DFT results

[DFT-r2SCAN] ScMoC2 (P63/mmc): interband ε2 (0.5 eV) = 15, interband ε2 (0.75 eV) = 13, interband ε2 (1 eV) = 13, interband ε2 (1.25 eV) = 15, interband ε2 (1.5 eV) = 17, interband ε2 (2 eV) = 17
[DFT-r2SCAN] tetragonal dichromium nitride (I4_1/amd): volume = 11 Å³/atom; vs experimental value: Cr2N (P-31m): volume = 9.97 Å³/atom (diffraction)
[DFT-r2SCAN] monoclinic K2Pt(CO3)2 (C2/m): calculated band gap = 1.7 eV
[DFT-r2SCAN] Ce2Ni5C3 (P4/mbm): nearest neighbours (C–C) = 1.36 Å, nearest neighbours (Ni–C) = 1.86 Å, nearest neighbours (Ce–C) = 2.80 Å
[r2SCAN+U+rVV10] tetragonal Rb2VBr2Cl4 (I4/mmm): effective density of valence states at 300 K = 7.4e+19 per cm³, distance to the next valence band of its spin = 0.01 eV, distance to the valence top of the other spin = 0.08 eV
[DFT-r2SCAN] monoclinic LiMgHgF6 (C2/c): mean electron effective mass = 13.00 m_e
[DFT-r2SCAN] Ca2InRhO6 (P21/c): electrons per atom (filled shells, In 5s) = 0.5, band centre from the valence band top (filled shells, In 5s) = -5.96 eV, electrons per atom (filled shells, In 5p) = 0.7, band centre from the valence band top (filled shells, In 5p) = -4.12 eV, electrons per atom (filled shells, Rh 4d) = 6.7, band centre from the valence band top (filled shells, Rh 4d) = -4.30 eV
[DFT-r2SCAN] monoclinic ZrTi2Ni4As4 (Pm): formation energy = -0.8 eV/atom